Calculated properties

The (110) facet of chalcopyrite ZnSnP2 (space group I-42d) (7.9 Å slab) was studied in HSE06@PBE, where its ionization energy equals 5.56 eV. In the lab, ZnSnP2 (I-42d) shows an ionisation energy of 5.2 eV.
A rhenium dopant on a molybdenum site (Re_{Mo}) in a sheet of Mo1 S2 (25% Re-doped) was studied in DFT-PBEsol, where its calculated widest gap near the Fermi level equals 1.722 eV and its calculated gap between filled and empty levels equals 0.000 eV.
Within DFT-PBE, Pd2SiGe (space group Pmc21) (remark: doubtful: it includes the strain energy of another functional's geometry) is found to have an energy of mixing from PdSi and PdGe in the Pnma structure of 15.50 meV/atom.
Within DFT (LDA), a nanosheet of Al8 S3 Se3 Te2 (space group Cm) (layer count 2) is found to have a calculated band gap of 1.23 eV.
Within PET-MAD-S 1.6 (machine-learned potential), Ag2 Cu1 Sn1 (space group Pmmn) (remark: without LO-TO splitting) is found to have a top optical phonon of 169 cm-1.
Within DFT-PBEsol, the (010) facet of Al1 B1 N2 (space group Pmc21) (10.0 Å slab) is found to have a surface energy of 2.90 J/m2.
Within DFT-PBE, Nb1 Sn6 V5 Y1 (space group Cmm2) is found to have an energy of formation of -0.23 eV/atom.
The (010) surface of PdPTe (space group Cm) (7.3 Å film) was studied in DFT (LDA), where its work function equals 4.89 eV.
As2 B3 Ga3 N4 (space group Cm) was studied in DFT-PBEsol (remark: doubtful), where its hole mass (harmonic mean over directions) equals 0.958 m_e.
The (100) facet of Ga1 Ru3 (space group I4/mmm) (7.4 Å slab) was studied in DFT-r2SCAN, where its surface energy equals 2.54 J/m2.
As1 Ga1 In1 P1 (space group Cm) was studied in DFT-PBEsol, where its lattice constant a equals 13.44 Å, its lattice constant b equals 4.066 Å, its lattice constant c equals 7.090 Å, its density equals 5.053 g/cm³, its mean distance to the nearest neighbour equals 2.433 Å and its β of the conventional cell equals 99.80 °.
Within PBE+D3(BJ), a sheet of Sn2S3Se (space group Cm) (1 layer) is found to have an energy of formation of -0.40 eV/atom.
In5AlN2Sb4 (space group Pm) was studied in DFT-PBE, where its volume equals 27.2 Å³/atom.
Within DFT-r2SCAN, a neutral gallium vacancy (V_{Ga}) in Ga1 In1 O4 Zn1 (space group R3m) (28-atom supercell) is found to have a mean outward shift of the defect site's first shell of neighbours of 0.173 Å and a largest shift of a host atom of 0.441 Å.
Within WC, the (10-10) facet of Mg2 Zn1 (space group P-62m) (4.6 Å slab) (remark: doubtful: it includes the strain energy of another functional's geometry) is found to have a surface energy of 1.04 J/m2.
Within PET-OMAD-S (machine-learned potential), the (001) facet of theta-Al2O3 (5.5 Å slab) is found to have a surface energy of 1.12 J/m2. As measured, Al2O3 (phase not stated) has a mean surface energy of 0.905 J/m² (polycrystal).
Ge4 S2 Se1 Te1 (space group Cm) was studied in DFT-PBE (remark: doubtful: the gap is so narrow that the bands may be inverted), where its hole mass (harmonic mean over directions) equals 0.069 m_e.
Within DFT-r2SCAN, a neutral cobalt vacancy (V_{Co}) (4-fold site) in Co7 Ge6 Hf4 (space group Im-3m) (34-atom supercell) is found to have a density of states within about 0.4 eV of the Fermi level of 0.481 states/eV per atom.
Within PBE+D3, the (100) surface of orthorhombic MgSiN2 (space group Pna21) (13.2 Å film) (remark: doubtful: it includes the strain energy of another functional's geometry) is found to have a surface energy of 2.33 J/m2.
Within DFT-r2SCAN, a neutral carbon vacancy (V_{C}) in C2 Co6 Mg1 Ti1 (space group P4/mmm) (40-atom supercell) is found to have a density of states within about 0.4 eV of the Fermi level of 0.546 states/eV per atom, a spin polarisation near the Fermi level of -1.63 %, a net spin moment of the cell of 15.45 μB and a largest spin moment on one atom of 1.336 μB.
Within DFT-r2SCAN, N2 O1 Si1 Ti1 (space group P21) is found to have an energy of formation of -1.93 eV/atom.
The (11-20) facet of Cd1 Se5 Zn4 (space group R3m) (4.1 Å slab) was studied in DFT-r2SCAN, where its electron affinity equals 3.46 eV.
Within DFT-PBEsol, the (11-20) facet of Cd1 Cl1 N1 Zn1 (space group R3m) (3.5 Å slab) is found to have a surface energy of 0.38 J/m2.
Within SevenNet-l3i5 (machine-learned potential), In3Ga2P4As (space group R3m) (remark: without LO-TO splitting) is found to have a top optical phonon of 345 cm-1.